First-principles data

Crystal & Symmetry & Case & Method & Pourbaix decomposition energy at pH 5 and 1.23 V [eV per atom] & Dissolved plus gaseous atom fraction on an O- and H-free basis (pH = 5, E = 1.23 V) [%] & Volume of oxygen-bearing solid decomposition products relative to the original volume at 1.23 V and pH 5 \\
\hline
NiWO4 & P2/c & pH: 5, window: pH & a Pourbaix diagram (r²SCAN+U, with tabulated energies of ions and oxides) & 0.03 & 100 & 0.0 \\